DFT results

crystal  space group  case  experiment  functional  result
AlAg2  Pmmn  ε_biax = -1% in the (001) plane  -  r2SCAN  calculated band gap 0.00 eV
SnIrMnHf  F-43m  -  -  MACE-MPA-0 (machine-learned potential)  lowest optical phonon at the zone centre (negative if imaginary) 126.7 cm⁻¹
wolframite-type indium niobate  -  -  -  MN15-L  calculated smallest direct gap 4.142 eV
arsenic trisulfide (As2S3)  P-1  -  volume = 24.42 Å³/atom (diffraction)  r2SCAN+D3(BJ)  volume 24.6 Å³ per atom